GGA-PBE run on NdCo2GaSn (P4/nmm, #129) finished: average volume per atom = 18.4 A^3/atom
GGA-PBEsol run on PZT 50/50 (Pb2ZrTiO6) (I4mm, #107), +2% (100) biaxial strain, out-of-plane dimension fixed finished: strain energy = 7.997 meV atom⁻¹, avg. in-plane stress (+ = tension) = 4.864 GPa
PET-OMAD-S (machine-learned potential) run on InGaAlP3 (P3m1, #156), [0001], [11-20] shear strain component = +1.5% finished: strain energy = 0.476 meV atom⁻¹, shearing stress = 0.468 GPa
revPBE run on LaZn5 (P6/mmm, #191) finished: DOS within ~0.2 eV of EF = 0.384 states/eV per atom
GGA-PBEsol run on 27R-SiC (R3m), +1% biaxial strain in the (0001) plane, other dimensions held finished: nearest-neighbor distance averaged over all atoms = 1.897 Å, distance from silicon to the closest atom in its first coordination shell = 1.894 Å, longest Si bond length in the first coordination shell = 1.902 Å
GGA-PBEsol run on MnPtNi6 (P4/mmm, #123) finished: formation energy per atom = -0.06 eV atom⁻¹
MS2 run on NbIrCo2 (P4/mmm, #123) finished: formation energy per atom = -0.35 eV atom⁻¹
GGA-PBE run on PbAs2S4 (Pnma, #62) finished: average volume per atom = 23.7 A^3/atom; vs expt.: volume = 23.16 Å³/atom (diffraction)
rev-vdW-DF2 run on β-Pb3P2O8, (11-20) in-plane biaxial strain of +3% finished: a-axis length = 5.584 Å, length of lattice vector c = 20.87 Å, ρ = 7.381 g/cm³, nearest-neighbor distance averaged over all atoms = 1.764 Å, distance from lead to the closest atom in its first coordination shell = 2.385 Å, longest Pb bond length in the first coordination shell = 2.635 Å; vs expt.: unstrained Pb3P2O8 (low-temperature monoclinic, C2/c): density = 7.38 g/cm³ (single crystal, directly measured density)
GGA-PBE run on CdZnSSe (P3m1) (remark: without LO-TO splitting) finished: highest phonon wavenumber at q = 0 (without LO–TO splitting) = 280 1/cm
r2SCAN+rVV10 run on PtPd3Si4 (R3, #146) finished: DOS within ~0.2 eV of EF = 0.320 states/eV per atom
DFT-LDA run on LiSbS2 (R-3m, #166), keeping the LiSbSe2 lattice finished: computed Eg (direct) = 1.000 eV